Computed values

| formula | space group | system | method | remark | result | measured |
|---|---|---|---|---|---|---|
| Sn2Cu3Ni3 | Pm, No. 6 | at 10 GPa | rSCAN | - | density of states within about 0.2 eV of the Fermi level 0.416 states/eV per atom | - |
| GaIn2ScO6 | R3, No. 146 | -3.6% biaxial strain in the (0001) plane | SevenNet-l3i5 (machine-learned potential) | without LO-TO splitting | highest zone-center phonon 645 cm-1 | - |
| FeMnCa2Si2 | P-4m2, No. 115 | +6.75% shear strain between [001] and [100] | GGA-PBEsol | - | density of states within about 0.2 eV of the Fermi level 0.658 states/eV per atom; spin polarisation near the Fermi level -12.51 %; largest spin moment on one atom 2.054 μB; energy relative to the unstrained cell 11.57 meV/atom; shear stress 2.815 GPa | - |
| cubic BaF2 | Fm-3m | - | PBE+D3 | - | volume 20 Å³/atom | volume = 19.86 Å³/atom (diffraction) |
| InB2Sb3 | P-6m2, No. 187 | - | optB86b-vdW | - | density of states within about 0.4 eV of the Fermi level 0.338 states/eV per atom | - |
| Zn2SeTe | P3m1 | - | Stillinger-Weber (force field) | - | shear modulus (Hill average) 32.69 GPa; Young's modulus (Hill average) 86.06 GPa; elastic constant C11 132.2 GPa; elastic constant C12 63.21 GPa; elastic constant C13 49.13 GPa; elastic constant C33 118.7 GPa | - |
| W4SSe7 | P3m1 | +2.4% biaxial strain in the (0001) plane, other dimensions held | GFN1-xTB (tight binding) | - | electron effective mass 0.61 m_e | - |
| ordered PdGe0.25Si0.75 | Pm, No. 6 | - | GGA-PBEsol | - | mean distance from the Pd site to its 10 nearest neighbours 2.675 Å | - |
| TaTiO4 | R-3m, No. 166 | - | WC | - | computed band gap 0.0 eV | - |
| Fe2O3 | R-3c, No. 167 | -3% biaxial strain in the (0001) plane | WC | - | magnetic moment 0.4 μB/atom | unstrained Fe2O3 (γ, spinel, Fd-3m): saturation moment per atom = 0.46 μB |
| Zr2N2ClBr | - | two-dimensional (2D) nanosheet | LDA | - | computed smallest direct gap 1.984 eV | - |
| KLa2TaO6 | P4mm | - | RPBE | doubtful | hole mass (harmonic mean over directions) 3.230 m_e | - |
| AlCoIrNb | P4mm, No. 99 | - | SevenNet-0 (machine-learned potential) | - | bulk modulus 287 GPa | - |
| Ti2CaS4 | C2/m, No. 12 | - | GGA-PBEsol | - | density 3.215 g/cm³; mean distance to the nearest neighbour 2.479 Å; lattice constant a 14.49 Å; lattice constant b 3.478 Å; lattice constant c 5.842 Å; β of the conventional cell 112.1 ° | - |
| Fe2YSi2 | I4/mmm, No. 139 | - | LDA+SOC | - | density of states within about 0.2 eV of the Fermi level 0.871 states/eV per atom | - |
| ordered Cd0.75Hg0.25O | C2/m, No. 12 | - | GGA-PBE | - | lattice constant a 11.74 Å; lattice constant b 3.477 Å; lattice constant c 5.874 Å; density 8.656 g/cm³; mean distance to the nearest neighbour 2.177 Å; β of the conventional cell 105.7 ° | - |
| YScAlN3 | Cm | - | GGA-PBEsol | - | hole mass (harmonic mean over directions) 0.429 m_e | - |
| NiCo2Si6 | Immm, No. 71 | - | r²SCAN | - | density of states within about 0.2 eV of the Fermi level 0.228 states/eV per atom | - |
| Ga3IrEu2 | P63/mmc, No. 194 | - | PBE+U | - | formation energy -0.6 eV/atom | - |
| CuAgZr2Si4 | P-4m2, No. 115 | -0.5% uniaxial strain along [110] | GGA-PBEsol | - | volume 16 Å³/atom | - |
| Mn3CaO7 | R-3, No. 148 | - | r²SCAN | - | magnetic moment 0.8 μB/atom | - |
| FeTi2S4 | C2/m | +3% biaxial strain in the (001) plane | GGA-PBEsol | - | lattice constant a 12.60 Å; lattice constant b 3.419 Å; lattice constant c 5.622 Å; density 4.344 g/cm³; mean distance to the nearest neighbour 2.312 Å; shortest distance from S to its first shell of neighbours 2.236 Å | FeTi2S4 (monoclinic Cr3S4 type, C2/m): a = 5.949, b = 3.418, c = 11.509 Å (I2/m setting, powder XRD, on the paper's own axes); unstrained FeTi2S4 (heideite, C2/m): density = 3.95 g/cm³ |
| α-quartz SiO2 | P3121, No. 152 | - | LDA | - | volume 11 Å³/atom | volume = 12.56 Å³/atom (diffraction) |
| SrRuO3 | Imma | +3% biaxial strain in the (001) plane, other dimensions held | GGA-PBEsol | - | density of states within about 0.2 eV of the Fermi level 0.436 states/eV per atom; spin polarisation near the Fermi level -43.16 %; largest spin moment on one atom 1.030 μB; energy relative to the unstrained cell 24.42 meV/atom; mean in-plane stress, positive in tension 10.54 GPa | unstrained SrRuO3 (Pnma): ordered moment = 1.4 μB (for Ru, neutron powder diffraction) |